Simulation summary

| Compound | Symmetry | Case | Method | Result | expt. |
|---|---|---|---|---|---|
| half-Heusler ScPtSb | F-43m | - | PET-OMAD-S (machine-learned potential) | κ_l,avg (300 K) 12.47 W/m·K; mean κ_lat of the monoisotopic crystal at room temperature 12.54 W/m·K | - |
| LiF | Fm-3m | -2% biaxial strain in the (111) plane | PET-MAD-S 1.6 (machine-learned potential) | κ_l,avg (300 K) 18.44 W/m·K; κ_L (⊥ c, 300 K) 18.15 W/m·K; lattice contribution to the c-axis thermal conductivity at room temperature 19.00 W/m·K; mean κ_lat of the monoisotopic crystal at room temperature 18.60 W/m·K | unstrained LiF (Fm-3m): thermal conductivity 0.113 W/(cm K) (single crystal, at 273 or 293 K), thermal conductivity 14.2 W/(m K) (295 K, experimental value quoted from Sirdeshmukh's Alkali Halides handbook) |
| magnesium zinc sulfide (MgZn₂S₃) | I4̄m2 | - | PET-OMat-S (machine-learned potential) | κ_l,avg (300 K) 14.01 W/m·K; κ_L (⊥ c, 300 K) 15.39 W/m·K; mean κ_lat of the monoisotopic crystal at room temperature 14.51 W/m·K | - |
| rock-salt CaS | Fm-3m | - | PET-OMat-S (machine-learned potential) | κ_l,avg (300 K) 22.69 W/m·K; mean κ_lat of the monoisotopic crystal at room temperature 24.26 W/m·K | - |
| zincblende CdSe | - | - | DFT-PBEsol | κ_l,avg (300 K) 9.061 W/m·K; mean κ_lat of the monoisotopic crystal at room temperature 9.389 W/m·K | CdSe (P63mc): thermal conductivity 9 W/(m K) (300 K, approximate) |
| cubic GaAs | - | - | PET-OMat-S (machine-learned potential) | κ_l,avg (300 K) 30.84 W/m·K; mean κ_lat of the monoisotopic crystal at room temperature 31.44 W/m·K | thermal conductivity 0.46 W/(cm K) (300 K) |
| 2H-SiC | P63mc | started as wurtzite | PET-MAD-S 1.6+D3(BJ) (machine-learned potential) | κ_l,avg (300 K) 498.1 W/m·K; κ_L (⊥ c, 300 K) 531.5 W/m·K; lattice contribution to the c-axis thermal conductivity at room temperature 431.3 W/m·K; mean κ_lat of the monoisotopic crystal at room temperature 549.4 W/m·K | SiC (4H, P63mc): thermal conductivity 4.9 W/(cm K), or 490 W/(m K) (300 K), thermal conductivity 345 W/(m K) (single crystal, along c, 300 K, semi-insulating); SiC (6H, P63mc): thermal conductivity 490 W/(m K) (single crystal, in the basal plane, 300 K, high purity) |
| BaMg2Sb2 | P-3m1 | at 1.5 GPa | PET-OMat-S (machine-learned potential) | κ_l,avg (300 K) 5.808 W/m·K; κ_L (⊥ c, 300 K) 5.722 W/m·K; lattice contribution to the c-axis thermal conductivity at room temperature 5.979 W/m·K; mean κ_lat of the monoisotopic crystal at room temperature 5.905 W/m·K | - |